Calculated properties

According to PBE, zinc-blende Si0.5Ge0.5 (F-43m, no. 216) (remark: doubtful) has an enthalpy of mixing ΔH_mix with respect to pure Fd-3m germanium and Fd-3m silicon of 31.83 meV per atom.

According to PBEsol, the titanium aluminum carbide Ti3AlC2 (P63/mmc, no. 194) has a cell length a of 3.053 Å and a c of 18.51 Å. Experiment gives Ti3AlC2 (P63/mmc) a = 3.062, c = 18.544 Å (powder XRD).